[PBEsol] NaLi₂AuI₄ in I4̄2m, no. 121 (remark: without LO-TO splitting): ω_max(Γ) = 289 cm-1
[MACE-MPA-0+D3(BJ) (machine-learned potential)] BaBi₂O₄ in C2/m, no. 12, 3 GPa: volume = 18.0 Å³ per atom
[HSE06] MgPd₅ in P6̄2m, no. 189: calculated electronic band gap = 0.00 eV
[HSE06] Ge₅SSe₂Te₂ in I4mm, no. 107: volumetric mass density = 5.540 g cm⁻³, mean nearest-neighbour distance = 2.603 Å, a-axis lattice constant = 4.070 Å, cell length c = 29.25 Å, average of the 6 shortest interatomic distances from the Ge site = 2.907 Å
[PBEsol] PbOsF₆ in R3̄, no. 148 (remark: without LO-TO splitting): ω_max(Γ) = 604 cm-1
[r2SCAN+rVV10] ZrNi₂Zn₃ in P6/mmm, no. 191: heat of formation = -0.36 eV per atom
[HSEsol] pilsenite (Bi₄Te₃): volume = 33.7 Å³ per atom; vs experimental value: volume 34.22 Å³/atom (diffraction)
[LDA] Hf₂VS₂Se₄ in P3m1, no. 156, constrained to the Hf₂ZrS₂Se₄ lattice: N(E) within ~0.2 eV of EF = 0.459 states/eV per atom, spin polarisation near the Fermi level = 82.48 %, maximum local spin moment = 1.226 μ_B